Simulation summary

| Crystal | Symmetry | Case | Theory | Remark | Volume [Å³/atom] | expt. |
|---|---|---|---|---|---|---|
| rutile O2Ti | - | under biaxial strain of -1% in the (001) plane | GFN1-xTB (tight binding) | - | 9.1 | unstrained O2Ti (P42/mnm): volume 10.39 Å³/atom (diffraction) |
| InLiO (indium lithium oxide) | P4/mmm, No. 123 | under biaxial strain of +1.5% in the (001) plane | r2SCAN meta-GGA | - | 13.6 | - |
| intermetallic Mg2AgSn2 | I4_1/amd, No. 141 | - | DFT (PBEsol) | - | 23.1 | - |
| N4Si2Zr | R3m, No. 160 | under biaxial strain of +2.4% in the (0001) plane | GFN1-xTB (tight binding) | doubtful: it relaxed to a cell whose proportions differ from the given one's by over 8% | 10.5 | - |